First-principles data

- indium gallium phosphide InGaP2 (Cm), under an applied pressure of 1 GPa: r²SCAN CBM effective mass 0.12 m0 [measured: InGaP2 (alloy, F-43m): electron mass = 0.092 m_e (film, optically detected cyclotron resonance)]
- InScN2 (P3m1), +2% uniaxial strain along [1-100]: GLLB-SC CBM effective mass 0.22 m0
- potassium copper silver phosphide K4CuAgP2 (C2/m), (100) plane strained biaxially by +1%: PBEsol CBM effective mass 0.39 m0
- bixbyite In2O3 (Ia-3), -1% biaxial strain in the (001) plane: r²SCAN CBM effective mass 0.20 m0 [measured: unstrained In2O3 (Ia-3): electron mass = 0.3 m_e (density-of-states)]
- magnesium zinc oxide Mg2ZnO3 (P-3m1), -1.6% uniaxial strain parallel to [0001]: PBEsol CBM effective mass 0.31 m0
- AuAlO2 (R-3m): r²SCAN+rVV10 CBM effective mass 0.57 m0
- SnSi2O6 (C222), +3% biaxial strain in the (100) plane: r²SCAN CBM effective mass 0.61 m0
- yttrium mercury zirconium oxide Y2HgZrO6 (P21/c): PBE CBM effective mass 1.15 m0
- Cd5HgS6 (P3m1), +3.38% shear strain between [0001] and [11-20]: r²SCAN CBM effective mass 0.13 m0
- B5P3As2 (R3m), (0001) plane strained biaxially by +2%: PBEsol CBM effective mass 0.34 m0
- orthorhombic FeS2, (001) plane strained biaxially by +3%: r²SCAN CBM effective mass 1.58 m0
- GeSi3O8 (P3), (0001) plane strained biaxially by -1%: PBEsol CBM effective mass 1.37 m0
- gold copper oxide AuCu3O2 (R-3m), under an applied pressure of 2.5 GPa: WC CBM effective mass 0.69 m0
- TiSiO4 (P2), [100], [001] shear strain component = +3%: r²SCAN (remark: doubtful) CBM effective mass 5.47 m0
- cadmium mercury zirconium sulfide CdHgZr2S6 (R32), (0001) plane strained biaxially by +1.6%: PBEsol CBM effective mass 0.40 m0
- calcium gold nitride Ca2AuN (Fm-3m), under an applied pressure of 2.5 GPa: PBEsol (remark: doubtful: the gap is so narrow that the bands may be inverted) CBM effective mass 0.13 m0
- Li3SbO4 (Pmn21): PBE CBM effective mass 0.54 m0
- GeSi4C5 (R3m): PW91 CBM effective mass 0.38 m0
- Mg5Se4Te (I-4m2): PBEsol CBM effective mass 0.19 m0
- hafnium sulfide HfS2 (Pca21): PBE CBM effective mass 0.87 m0
- CsInO2 (P63/mmc), at 4 GPa: r²SCAN CBM effective mass 0.33 m0
- magnesium cadmium tin oxide MgCdSn2O6 (R3): rSCAN CBM effective mass 0.25 m0
- cadmium cobalt fluoride CdCoF4 (Cmmm): mBJ CBM effective mass 0.64 m0
- SrTiO3 (P4mm): GLLB-SC CBM effective mass 0.71 m0 [measured: SrTiO3 (Pm-3m): electron mass = 1.5 mₑ (a cyclotron mass, at a low temperature, by quantum oscillations, on electron-doped single crystals)]
- CaSO4 (F-43m): PBEsol CBM effective mass 0.71 m0
- GeSiO4 (C2/m): PBEsol CBM effective mass 0.36 m0
- scandium tantalum oxide ScTaO4 (P21): PBE CBM effective mass 2.32 m0
- PbZrO2Se (P4/mmm): PBE CBM effective mass 0.14 m0
- MgZn4Se3Te2 (R3m), in the unit cell of MgCd4Se3Te2: PBE+D4 (remark: doubtful: the gap is so narrow that the bands may be inverted) CBM effective mass 0.07 m0
- tungsten molybdenum oxide WMoO6 (P4cc), -1.5% uniaxial strain parallel to [001]: AM05 CBM effective mass 0.22 m0
- MgCdHgSe3 (P3m1), +1.6% biaxial strain in the (11-20) plane, other dimensions held: r²SCAN CBM effective mass 0.07 m0
- Ge3Si3N8 (P-6): mBJ CBM effective mass 0.39 m0